Calculated properties

## LuNbS4 (C2/c)
r²SCAN results
average volume per atom: 21.0 Å3/atom

## NiAs-type PtSn (P63/mmc)
HSEsol+SOC results
average volume per atom: 19.6 Å3/atom
experiment: volume 19.91 Å³/atom (diffraction)

## LaSi2NbO8 (I-4m2)
PBEsol results
remark: without LO-TO splitting
highest-frequency Γ mode without LO–TO splitting: 1026 cm^-1

## AgIn3As2Te2 (P-4m2)
HSE12 results
computed E_gap: 0.70 eV

## MnSnF6 (P-1)
HSE06 results
remark: not the ground state
largest local spin magnetic moment μ_spin: 4.482 Bohr magnetons

## MgCuGaSe3 (Cm)
PBEsol results
softest optical mode frequency at q = 0 (negative if unstable): 50.51 cm^-1
lattice thermal conductivity at 300 K, averaged over x, y and z: 5.868 W/m·K
average lattice thermal conductivity of the isotopically pure crystal at 300 K: 5.963 W/m·K

## CsSrCO3F (P-6m2), +1.5% biaxial strain in (11-20), no Poisson relaxation
r²SCAN+D3(BJ)-ATM results
softest optical mode frequency at q = 0 (negative if unstable): 86.26 cm^-1
relative permittivity εr (electronic contribution, averaged over directions): 2.420
mean long-wavelength refractive index: 1.556

## GaCuOS (R-3m)
MACE-MPA-0 (machine-learned potential) results
remark: without LO-TO splitting
highest-frequency Γ mode without LO–TO splitting: 491 cm^-1

## indium(III) antimonide-IV (Cmcm), under uniaxial strain of +2.4% in the [100] direction
LDA results
near-Fermi-level density of states (DOS, window half-width ≈ 0.4 eV): 0.398 states/eV per atom

## Cu2AlGaSe4 (I-4)
HSE06 results
remark: without LO-TO splitting
highest-frequency Γ mode without LO–TO splitting: 353 cm^-1

## Ag2LaYSe4 (P2/m), in the unit cell of Na2LaYSe4
PBEsol results
softest optical mode frequency at q = 0 (negative if unstable): -42.80 cm^-1
relative permittivity εr (electronic contribution, averaged over directions): 8.926
mean long-wavelength refractive index: 2.988

## Ga2PN (P4/mmm)
rev-vdW-DF2 results
near-Fermi-level density of states (DOS, window half-width ≈ 0.2 eV): 0.447 states/eV per atom
average vF: 5.295 10⁵ m/s

## Na2SiP2 (Ibam)
r²SCAN results
electron effective mass m*: 0.65 m0

## Ga3N2P (I-4m2)
HISS results
computed E_gap: 1.25 eV

## Zr2CrFe3 (R-3m)
PBEsol results
remark: not the ground state
transverse sound velocity vt of the polycrystalline aggregate: 2.769 km/s
Debye temperature (elastic): 388.0 K

## Ta2V3C2N3 (P-6m2)
PBEsol results
elastic stiffness constant C33: 846.8 GPa
elastic stiffness constant C44: 173.0 GPa
Poisson's ratio (Voigt–Reuss–Hill average): 0.247
polycrystalline longitudinal sound velocity: 7.671 km/s
transverse sound velocity vt of the polycrystalline aggregate: 4.445 km/s
Debye temperature (elastic): 691.3 K

## Ag3Ga (Pm-3m), +0.8% biaxial strain parallel to (111)
rSCAN results
near-Fermi-level density of states (DOS, window half-width ≈ 0.2 eV): 0.304 states/eV per atom
average vF: 11.82 10⁵ m/s

## SnSb2S2Te2 (R3m), under uniaxial strain of +0.8% in the [1-100] direction
rVV10 results
average volume per atom: 29.6 Å3/atom

## FrKI2 (R-3m), -1.5% biaxial strain in the (0001) plane
vdW-DF-cx results
average volume per atom: 50.6 Å3/atom

## In2PbCl2Br2 (C2/m)
r²SCAN+rVV10 results
average volume per atom: 32.8 Å3/atom

## Cu4SnPbTe6 (Cm)
HSE06 results
average volume per atom: 29.4 Å3/atom

## MgZn3Zr4Rh4 (I4mm), -1.6% uniaxial strain along [001]
r²SCAN results
remark: without LO-TO splitting
highest-frequency Γ mode without LO–TO splitting: 324 cm^-1

## CrHfAs2 (P-3m1)
PBEsol results
near-Fermi-level density of states (DOS, window half-width ≈ 0.4 eV): 0.479 states/eV per atom
largest local spin magnetic moment μ_spin: 2.568 Bohr magnetons

## MgMnNi4Au2N2 (I4/mmm), -3% biaxial strain in (100), no Poisson relaxation
LDA results
remark: not the ground state
computed E_gap: 0.00 eV

## NbTa2C2 (R-3m)
PBEsol results
near-Fermi-level density of states (DOS, window half-width ≈ 0.2 eV): 0.321 states/eV per atom
shear modulus (VRH average): 172.4 GPa
isotropic Young's modulus in the Voigt–Reuss–Hill (VRH) scheme: 429.3 GPa
elastic stiffness constant C11: 525.0 GPa
elastic stiffness constant C12: 124.4 GPa
elastic stiffness constant C13: 180.9 GPa

## EuFCl (P4/nmm)
r²SCAN results
average volume per atom: 19.4 Å3/atom

## CsRbTeF6 (P3), -0.5% biaxial strain in the (0001) plane
r²SCAN results
total (electronic + ionic) dielectric constant: 7.9

## Mo2GaC (P-6m2)
TPSS results
formation energy from the elements: -0.13 eV atom⁻¹

## InGe2Sb (I-42d)
optB88-vdW results
near-Fermi-level density of states (DOS, window half-width ≈ 0.2 eV): 0.060 states/eV per atom

## TiOs2Ge (Fm-3m)
LDA results
formation energy from the elements: -0.41 eV atom⁻¹

## La2RuCu3 (R-3m)
SCAN+rVV10 results
remark: doubtful: it includes the strain energy of another functional's geometry
formation energy from the elements: -0.18 eV atom⁻¹

## Ca4Bi2O (I4/mmm), +1.5% shear strain between [100] and [001]
r²SCAN+D3(BJ)-ATM results
softest optical mode frequency at q = 0 (negative if unstable): 62.73 cm^-1
relative permittivity εr (electronic contribution, averaged over directions): 8.704
mean long-wavelength refractive index: 2.950